Computed values

Sr2CuO3 [Immm] by MS1 => V/N 15 Å^3/atom [expt.: volume 14.54 Å³/atom (diffraction)]
pyroxene-type BiGaO3, +1.2% [001] uniaxial strain by DFT-PBEsol (remark: without LO-TO splitting) => highest Γ-point phonon frequency 703 cm⁻¹
Pb4SnTe5 [R-3m], -3% biaxial strain in the (0001) plane by rev-vdW-DF2 => calculated band gap 0.2 eV [expt.: Pb0.8Sn0.2Te (alloy, Fm-3m): band gap 0.21 eV (300 K, p-type, near-surface region, from extrapolation of capacitance curve, electrolyte capacitance-voltage)]
Cd2 Mg1 O1 S3 Zn1 [Pm] by DFT-HSE06 => V/N 21 Å^3/atom